Calculated properties

MACE-MPA-0 (machine-learned potential) gives Sr2FeTaO6 (space group P4/mmm) (+1% uniaxial strain along [100]) a mean atomic volume of 13 Å³ per atom. In the lab, unstrained Sr2FeTaO6 (P21/c) shows a volume of 12.57 Å³/atom (diffraction).